* CdNa2Ge2S6 in Cc: PBEsol unit-cell parameter a 7.300 Å, b 12.649 Å, β 99.08 deg
* delta-TaN in Fm-3m: HSE06+D3 unit-cell parameter a 4.340 Å [experiment: a = 4.323 Å (cubic, combustion-synthesized powder)]
* ilmenite TiNiO3 in R-3: PBE+U unit-cell parameter a 5.087 Å, cell length c 14.028 Å [experiment: a = 5.044, c = 13.819 Å (ilmenite)]
* antifluorite Mg2Ge in Fm-3m: revPBE+D3 unit-cell parameter a 6.283 Å [experiment: a = 6.38 Å (300 K)]
* In4Te3 in Pnnm: vdW-DF3-opt2 unit-cell parameter a 12.858 Å, b 15.643 Å, cell length c 4.495 Å [experiment: a = 12.749 Å (single crystal, single-crystal X-ray diffraction, on the paper's own axes)]
* TaBiO4 in Pnna: vdW-DF2 unit-cell parameter a 5.838 Å, b 12.074 Å, cell length c 5.112 Å [experiment: a = 5.638, b = 11.773, c = 4.961 Å (diffraction, on the paper's own axes)]
* hexagonal CrH: B3LYP unit-cell parameter a 2.950 Å, cell length c 4.755 Å [experiment: a = 2.727 Å (hcp)]
* orthorhombic I in Cmce: r2SCAN unit-cell parameter a 7.745 Å, b 4.631 Å, cell length c 9.851 Å [experiment: a = 7.27, b = 4.79, c = 9.793 Å (diffraction, on the paper's own axes)]
* YCd4O(BO3)3 in Cm: HSE06+D3 unit-cell parameter a 7.870 Å, b 15.634 Å, cell length c 3.465 Å, β 99.95 deg
* Tl3CuNb2Se12 in P21/c: PBE0 unit-cell parameter a 9.947 Å, b 13.864 Å, cell length c 17.194 Å, β 119.04 deg
* CsScSe2O6 in Pnma: rev-vdW-DF2 unit-cell parameter a 17.562 Å, b 5.658 Å, cell length c 6.901 Å [experiment: a = 17.48, b = 5.604, c = 6.992 Å (298 K, diffraction, on the paper's own axes)]
* CeSi in Pnma: PBEsol unit-cell parameter a 8.111 Å, b 3.837 Å, cell length c 5.733 Å [experiment: a = 8.3, b = 3.955, c = 5.952 Å (diffraction, on the paper's own axes)]